DFT results

## orthorhombic Nd2NiO4 (space group #64)
r²SCAN+U results
volume per atom: 13.1 Å^3/atom
experiment: volume 13.05 Å³/atom (diffraction)

## LiBO2 (space group I-42d)
DFT-r2SCAN results
volume per atom: 7.1 Å^3/atom
experiment: LiBO2 (P21/c): volume 9.26 Å³/atom (diffraction)